At the MGGAC level, GaFe₂La (space group P6₃/mmc) shows a density of states within about 0.2 eV of the Fermi level of 0.764 states/eV per atom, a spin polarisation near the Fermi level of -4.03 % and a largest spin moment on one atom of 2.335 μB. At the GFN1-xTB (tight binding) level, SnSi4 (space group I41/amd) (on the lattice of GeSi4) shows an elastic constant C44 of 23.85 GPa, a Poisson's ratio (Hill average) of 0.383, a longitudinal speed of sound in a polycrystal of 6.494 km/s, a transverse speed of sound in a polycrystal of 2.832 km/s and an elastic Debye temperature of 337.6 K. According to DFT (r2SCAN), SnB₂VO₆ (space group R3̄) (uniaxial ε_[0001] = -2.4%, ε⊥ = 0) has a calculated band gap of 0.5 eV. According to DFT (r2SCAN), Sn₂CdS₃ (space group I4/mmm) has a volume of 24 Å³/atom. According to evGW0@r²SCAN, F (space group Cmce) has a calculated smallest direct gap of 10.76 eV. At the BEEF-vdW level, Rh₃Ta₂Y₂ (space group R3̄m) shows a density of states within about 0.2 eV of the Fermi level of 0.860 states/eV per atom. According to DFT (r2SCAN), titanium dioxide-B (+2.25% shear deformation between [001] and [010]) has a calculated smallest direct gap of 3.391 eV. In experiments on unstrained TiO2 (anatase, I41/amd), the smallest direct gap is 3.5 eV. At the DFT-PBEsol level, InAuNi₂ (space group F4̄3m) shows a density of states within about 0.2 eV of the Fermi level of 0.632 states/eV per atom and a mean Fermi velocity of 5.469 10⁵ m/s. According to r²SCAN0, Y4Hf3Ti3O18 (space group Cm) has a calculated smallest direct gap of 5.261 eV. According to DFT-PBEsol, CoIrLu₂ (space group P4/mmm) (P = 5 GPa) has a reflectance at 589 nm of 49.16 %, a refractive index at 589 nm of 2.394, an extinction coefficient at 589 nm of 2.705, a refractive index at 193 nm of 1.860 and an extinction coefficient at 193 nm of 2.385. At the MACE-MPA-0 (machine-learned potential) level, In₄SeS (space group Amm2) (+1.5% equibiaxial strain in (001), other strain components zero) shows an energy relative to the unstrained cell of 1.782 meV/atom and a mean in-plane stress, positive in tension of 0.669 GPa. At the HSEsol level, FeRuCaP₂ (space group I4̄m2) (in the unit cell of SrRuFeP₂) shows a density of states within about 0.2 eV of the Fermi level of 0.306 states/eV per atom. According to HSE06+BSE, YSrF₅ (space group Immm) has a binding energy of the lowest direct exciton of 1.662 eV, an energy of the lowest bright exciton of 7.035 eV and a refractive index at 589 nm with excitons of 1.459. According to SevenNet-0 (machine-learned potential), BiAlCl6 (space group R-3) has a formation energy of -1.3 eV/atom. According to DFT (LDA), GaHg₂CuS₄ (space group Aem2) (remark: doubtful: it includes the strain energy of another functional's geometry) has an energy relative to the I-4 order of 9.133 meV/atom. According to DFT (LDA), ZnMn₃C₂ (space group P6₃/mmc) (ferromagnetic configuration) has a density of states within about 0.4 eV of the Fermi level of 0.693 states/eV per atom, a spin polarisation near the Fermi level of -2.08 % and a largest spin moment on one atom of 1.845 μB. At the optB88-vdW level, face-centered cubic tantalum (remark: doubtful: it includes the strain energy of another functional's geometry) shows an energy relative to the Cccm structure of 144.6 meV/atom. At the hybrid DFT (HSE06) level, MnP-type palladium monogermanide shows a density of states within about 0.2 eV of the Fermi level of 0.258 states/eV per atom, a shear modulus (Hill average) of 50.65 GPa, a Young's modulus (Hill average) of 135.4 GPa, a Poisson's ratio (Hill average) of 0.337, a longitudinal speed of sound in a polycrystal of 4.707 km/s and a transverse speed of sound in a polycrystal of 2.336 km/s. At the TASK level, yttrium tantalate (space group Cmc2₁) (uniaxial ε_[001] = +3%, ε⊥ = 0) shows a calculated smallest direct gap of 4.886 eV. Experiment gives unstrained YTaO4 (C2/c) a band gap of 5.0 eV (transmittance). According to DFT (r2SCAN), Hg2Zn5S5Se2 (space group R3m) (-0.8% biaxial strain in the (0001) plane) has a volume of 22 Å³/atom. At the DFT (LDA) level, TlLiKSb (space group R3m) shows a volume of 29 Å³/atom. At the hybrid DFT (HSE06) level, Cd₃BeTe₃S (space group R3m) shows a mean electron effective mass of 0.15 m_e. According to r²SCAN+D3(BJ), SeTe (space group C2/m) (+1% biaxial strain in the (001) plane) has a lattice constant a of 6.022 Å, a lattice constant b of 8.929 Å, a lattice constant c of 4.809 Å, a density of 5.616 g/cm³, a mean distance to the nearest neighbour of 2.585 Å and a shortest distance from Te to its first shell of neighbours of 2.840 Å. At the SevenNet-l3i5 (machine-learned potential) level, Fe5Ge3 (space group I4/mcm) shows a formation energy of -0.1 eV/atom.